First-principles data

We ran DFT (PBEsol) on BiHfSb (Pma2) ((2+2) SL) and found that its B$_0$ is 87 GPa.
When Co4Al4GaGe (P-3m1) (1 + 1 superlattice) is calculated with SevenNet-l3i5 (machine-learned potential), the heat of formation is -0.49 eV/atom.
We ran HSE06 hybrid DFT on HfGeO$_4$ (I4$_1$/a) and found that its theoretical VBM–CBM gap is 6.18 eV.
We ran HSE12 on an isolated sheet of PbAt$_2$ and found that its CBM depth below vacuum is 3.62 eV.
When Ti$_3$Ta$_3$Ge$_2$ (R$\bar{3}$) ((2+2) SL) is calculated with DFT (PBEsol), the volume per atom is 16.1 Å3/atom.
When Ba2CuAgSb2 (P-6m2) (1 + 1 superlattice) is calculated with PBEsol+D3(BJ), the heat of formation is -0.74 eV/atom.
In experiments on In2Co (Fddd), the volume is 18.46 Å³/atom (diffraction). When In$_2$Co (P4/mmm) is calculated with vdW-DF-cx, the volume per atom is 19.2 Å3/atom.
When LiBS$_2$ (I$\bar{4}$2d) is calculated with r2SCAN meta-GGA, the onset energy of strong light absorption (abs. coeff. 10/μm) is 4.876 eV, the reflectance R at λ = 589 nm is 17.44 %, the optical constant n at 589 nm is 2.434, the extinction coefficient at 589 nm is 0.000, the optical constant n at 193 nm is 3.199 and the extinction coefficient at 193 nm is 1.721.
We ran vdW-DF2 on ordered Ba$_{0.5}$Sr$_{0.5}$Pb$_2$ (P2/m) ((1+1) SL) and found that its B$_0$ is 26 GPa.
When Ni2Pd2Au (Pmmn) (2 + 2 superlattice) is calculated with DFT (PBEsol), the total magnetic moment per atom is 0.39 μB/atom.
When BaNi3 (R-3m) is calculated with DFT (PBEsol), the density of states within about 0.4 eV of the Fermi energy is 1.177 states/eV per atom.
When LiNi$_3$ (Pm$\bar{3}$m) is calculated with MACE-MPA-0 (machine-learned potential), the heat of formation is 0.03 eV/atom.
We ran MACE-MPA-0 (machine-learned potential) on Ni$_2$PdFe (P4/mmm) and found that its heat of formation is -0.05 eV/atom.
When CoIrSi (P4/nmm) is calculated with PET-OMat-S (machine-learned potential), the heat of formation is -0.42 eV/atom.
When PtIrSi$_2$ (Pmc2$_1$) ((1+1) SL) is calculated with vdW-DF3-opt1 (remark: doubtful: it includes the strain energy of another functional's geometry), the heat of formation is -0.72 eV/atom.
We ran SCAN on TaNbFe2Ni4 (P4/mmm) (1 + 1 superlattice) and found that its density of states within about 0.4 eV of the Fermi energy is 0.554 states/eV per atom, its spin polarization near the Fermi level is -70.11 % and its highest spin magnetic moment among all atomic sites is 1.741 μ_B.